- MgCd2Te3 in Cmc21: DFT-PBEsol heat of formation -0.53 eV atom⁻¹
- trigonal GaGe2SbSe5 in No. 156: optB88-vdW heat of formation -0.33 eV atom⁻¹
- tetragonal Zr2AuZn in No. 123: DFT (LDA) heat of formation -0.43 eV atom⁻¹
- orthorhombic ZrTiW in No. 74: vdW-DF3-opt2 (remark: doubtful: it includes the strain energy of another functional's geometry) heat of formation -0.03 eV atom⁻¹
- monoclinic Zn2SnSe3S in No. 8: SG4 heat of formation -0.50 eV atom⁻¹
- trigonal TaTi2Si3C6 in No. 156: DFT-PBEsol heat of formation -0.07 eV atom⁻¹
- V2Te in P4/nmm: r2SCAN+rVV10 (remark: doubtful: it includes the strain energy of another functional's geometry) heat of formation -0.18 eV atom⁻¹
- trigonal Pb4CdSnS6 in No. 164: DFT-r2SCAN heat of formation -0.64 eV atom⁻¹
- tetragonal ordered Ga0.5Al0.5P in No. 115: PET-OMAD-S (machine-learned potential) heat of formation -0.48 eV atom⁻¹
- Cu2Ag in Fd-3m: rMS-RPBEl heat of formation 0.07 eV atom⁻¹
- monoclinic Zr2TiSe3H3I3 in No. 8: DFT (LDA) (remark: doubtful: it includes the strain energy of another functional's geometry) heat of formation -1.14 eV atom⁻¹
- tetragonal Ag2CdSnTe4 in No. 121: PBEsol+D3(BJ) heat of formation -0.06 eV atom⁻¹
- orthorhombic ZrNbTi2N4 in No. 25: AM05 (remark: doubtful: it includes the strain energy of another functional's geometry) heat of formation -1.84 eV atom⁻¹
- W3Zn in Pm-3n: BEEF-vdW heat of formation 0.23 eV atom⁻¹
- rhombohedral NiO (nickel oxide) in No. 166: DFT (LDA) heat of formation -0.79 eV atom⁻¹; vs lab value: formation enthalpy -239.7 kJ/mol, or -1.242 eV/atom (powder, 298 K, experimental value from Kubaschewski's thermochemical tables)
- MoFeCoSi in F-43m: DFT-r2SCAN heat of formation -0.11 eV atom⁻¹
- orthorhombic LiSi2P3 in No. 44: DFT-HSE06 heat of formation -0.35 eV atom⁻¹
- tetragonal VRuCo2 in No. 123: SOGGA heat of formation -0.17 eV atom⁻¹
- monoclinic Ti2N2O in No. 12: r2SCAN+D3(BJ) heat of formation -2.15 eV atom⁻¹
- monoclinic V2CGe in No. 12: DFT-r2SCAN heat of formation -0.47 eV atom⁻¹
- orthorhombic HfTa3Si2 in No. 42: DFT-r2SCAN heat of formation -0.64 eV atom⁻¹
- tetragonal PbHg4Se4Te in No. 119: DFT (LDA) heat of formation -0.17 eV atom⁻¹
- rhombohedral CaTiO3 (calcium titanate) in No. 148: DFT (LDA) (remark: doubtful: it includes the strain energy of another functional's geometry) heat of formation -3.53 eV atom⁻¹; vs lab value: CaTiO3 (Pnma): formation enthalpy -1660.6 kJ/mol, or -3.4422 eV/atom (298 K)
- rhombohedral Sr2ScNbO6 in No. 148: r2SCAN+D3(BJ)-ATM heat of formation -3.47 eV atom⁻¹
- Nb3Mo3RuRh in Pmm2: DFT-HSE06 heat of formation -0.15 eV atom⁻¹
- rhombohedral In2SnS in No. 166: DFT-PBEsol heat of formation -0.19 eV atom⁻¹
- monoclinic Na2Hf3ZrN6 in No. 8: SOGGA (remark: doubtful: it includes the strain energy of another functional's geometry) heat of formation -1.55 eV atom⁻¹
- tetragonal Sc2IrAg in No. 123: DFT-r2SCAN heat of formation -0.69 eV atom⁻¹
- trigonal SnCd2Zn3Te6 in No. 156: DFT-HSE06 heat of formation -0.48 eV atom⁻¹
- tetragonal AgCuAsO4 in No. 82: rev-vdW-DF2 (remark: doubtful: it includes the strain energy of another functional's geometry) heat of formation -0.84 eV atom⁻¹
- rhombohedral Pb7S2Se3Te2 in No. 160: DFT-PBEsol heat of formation -0.27 eV atom⁻¹
- tetragonal CuTi2As3 in No. 115: DFT-r2SCAN heat of formation -0.62 eV atom⁻¹